Simulation summary

| Compound | Space group | Case | Functional | Result | experiment |
|---|---|---|---|---|---|
| Ti | Fd-3m | - | revTPSS | density of electronic states g(E) within roughly 0.2 eV on either side of the Fermi level 1.059 states/eV per atom; spin polarisation in the vicinity of the Fermi level -32.07 %; maximum local spin moment 0.951 Bohr magnetons | - |
| TaMoSi2C4 | P3m1 | at 2 gigapascals | vdW-DF3-opt1 | volume per atom 11.7 Å3/atom | - |
| CsScZnF6 | P312 | - | DFT-PBEsol | C33 34.25 GPa; C44 12.25 GPa; Poisson's ratio (Hill) 0.325; longitudinal wave velocity of the polycrystalline aggregate 3.731 km s⁻¹; vt (polycrystal) 1.899 km s⁻¹; Debye temperature ΘD from the average sound velocity 239.8 K | - |
| sulfur | P-1 | - | r2SCAN+D3(BJ) | volume per atom 26.1 Å3/atom | S (Fddd): volume 25.76 Å³/atom (298 K, diffraction) |